Calculated properties

1. Ca2Rh3O7 (#12): r²SCAN formation energy -1.71 eV per atom
2. PbFCl-type CaBrF (P4/nmm): r²SCAN+rVV10 calculated band gap of a free layer 5.97 eV
3. stranskiite (CuZn2(AsO4)2): r²SCAN formation energy -1.40 eV per atom
4. Y2MnTiO6 (#14): r²SCAN+U lesser of the donor's d share of the valence edge and the acceptor's d share of the conduction edge 52 %
5. CuFe4Au3O12 (#204): r²SCAN formation energy -0.86 eV per atom
6. CaPbMnO4 (Aea2): r²SCAN density 6.99 g/cm³, energy above competing phases 93 meV/atom, cohesive energy 4.92 eV/atom
7. Li2AlCrO4 (#166): HSE volume 8.3 Å³ per atom
8. cesium tetrafluoroborate (#186): HSE volume 19.9 Å³ per atom; vs lab value: CsBF4 (Pnma): volume = 18.14 Å³/atom (diffraction)
9. lithium borohydride (#40): r²SCAN+D4 magnetic moment 0.00 μB per atom
10. CsCr2F6 (#74): r²SCAN+U volume 16.1 Å³ per atom
11. Ga4PbBi5 (#160): r²SCAN density 7.58 g/cm³, energy above competing phases 32 meV/atom, cohesive energy 2.55 eV/atom, states at Fermi level 0.17 per eV per atom
12. RaTiO3 (#148): r²SCANh magnetic moment 0.00 μB per atom
13. Th2GeP2 (#129): r²SCAN density 8.04 g/cm³, energy above competing phases 102 meV/atom, cohesive energy 5.80 eV/atom, states at Fermi level 0.27 per eV per atom
14. K2Lu2Pb2F (#139): r²SCAN formation energy -1.06 eV per atom
15. Ta5C4 (#164): GGA-PBE volume 12.1 Å³ per atom
16. Rb4Th3O8 (#166): GGA-PBE magnetic moment 0.00 μB per atom
17. Rh8Cd5Sn3 (#221): r²SCAN calculated band gap 0.00 eV
18. LuAl3Se6 (#177): r²SCAN+rVV10 magnetic moment 0.00 μB per atom
19. TlH2PO4 (P21): r²SCAN+rVV10 magnetic moment 0.00 μB per atom
20. AsCl7 (#11): r²SCAN+rVV10 density 2.09 g/cm³, energy above competing phases 51 meV/atom, cohesive energy 2.04 eV/atom
21. La3B2N4 (#71): r²SCANh volume 14.2 Å³ per atom
22. YCd (#63): r²SCAN volume 26.8 Å³ per atom; vs lab value: YCd (Pm-3m): volume = 25.72 Å³/atom (diffraction)
23. LiLaO2 (#29): r²SCAN formation energy -3.00 eV per atom
24. La6PdI10 (P-1): HSE calculated band gap 0.25 eV
25. KLuBeF6 (P21/m): HSE magnetic moment 0.00 μB per atom
26. La(OH)Se·2H2O (#38): r²SCAN+rVV10 formation energy -1.50 eV per atom
27. TaVC2 (#123): r²SCAN density 10.35 g/cm³, energy above competing phases 66 meV/atom, states at Fermi level 0.34 per eV per atom
28. Ca2Be7N6 (#146): r²SCAN density 2.88 g/cm³, energy above competing phases 104 meV/atom, cohesive energy 5.12 eV/atom
29. Ba2TeSe3 (#1): r²SCAN+rVV10 volume 34.9 Å³ per atom
30. RbAgMnF7 (#163): r²SCAN+U magnetic moment 0.00 μB per atom
31. Ga3AsTe3 (Cm): r²SCAN+rVV10 magnetic moment 0.00 μB per atom
32. NbRh2Zn (#225): r²SCAN formation energy -0.54 eV per atom